Calculated properties

1. TeI (tellurium(I) iodide), isolated sheet: r2SCAN EA 4.51 eV
2. Ga₂FeLaO₆ in I4̄2m, tetragonal: PBE magnetization M 0.50 μ_B/atom
3. ordered Ge₀.₅Si₀.₅O₂ in C222₁, orthorhombic, uniaxial strain ε = +2% along [001]: PBEsol distance from germanium to the furthest atom in its first coordination sphere 1.761 Å, average transverse strain -0.139 %
4. S (elemental sulfur) in P3₁21, trigonal, (112̄0) plane strained biaxially by +2.4%: PET-OMat-S+D3(BJ) (machine-learned potential) cell volume per atom 23.8 Å³ per atom [lab value: unstrained S (Fddd): volume 25.76 Å³/atom (298 K, diffraction)]
5. spinel Y2CdS4 in Fd-3m, at 0.5 GPa: PBEsol (remark: doubtful) mean electronic dielectric constant ε_∞ 6.470, orientationally averaged refractive index in the long-wavelength limit 2.543
6. ZrHfCN in P1, triclinic: PBE ΔH_f -1.21 eV/atom
7. LaAgOS (lanthanum silver oxysulfide) in P3m1, trigonal, (0001) plane strained biaxially by +1.6%: PET-OMat-S (machine-learned potential) E(ε) − E(0) 7.311 meV/atom, average in-plane stress (tensile positive) 3.183 GPa
8. Si4C3Ge in R3m: LDA density of states within about 0.2 eV of the Fermi energy 0.251 states/eV per atom
9. Ni₂PtFe in R3̄m, rhombohedral: PET-OMat-S (machine-learned potential) stiffness matrix element C44 66.96 GPa, ν (Hill average) 0.321, longitudinal sound velocity v_l (polycrystalline) 5.019 km/s, transverse sound velocity v_t of the polycrystalline aggregate 2.578 km/s, θ_D from elastic constants 370.1 K
10. HfZr3O8 in P-4m2, -1.5% biaxial strain in the (001) plane: PBE E(ε) − E(0) 9.285 meV/atom, average in-plane stress (tensile positive) -8.432 GPa
11. Fe₃C (triiron carbide) in Pnma, orthorhombic, under biaxial strain of -2.4% in the (001) plane, other dimensions fixed: PET-OMat-S (machine-learned potential) E(ε) − E(0) 12.66 meV/atom, average in-plane stress (tensile positive) -8.691 GPa
12. SnS₂ (stannic sulfide), isolated sheet, uniaxial strain ε_xx = +1.6%, x ∥ shortest lattice vector: HSE06@PBE calculated E_g (direct) 2.608 eV